Crystal & Symmetry & System & Theory & Remark & Result & experimental value \\
\hline
Cd2PCl & - & sheet, +2.4% uniaxial strain in its plane, at right angles to a shortest lattice vector, other dimensions held & GGA-PBE & doubtful & ionization potential (IP) 4.61 eV & - \\
TiNiGeSi & Pm, #6 & - & r²SCAN & - & electronic density of states near the Fermi level (within about 0.2 eV) 0.553 states/eV per atom & - \\
VMoO5 & I4mm, #107 & - & CHGNet 0.3.0 (machine-learned potential) & - & volume 17.3 Å³ per atom & VMoO5 (P4/n): volume = 13.30 Å³/atom (diffraction) \\
CdHg4Se5 & I-4m2 & - & GGA-PBEsol & - & E_f -0.27 eV per atom & - \\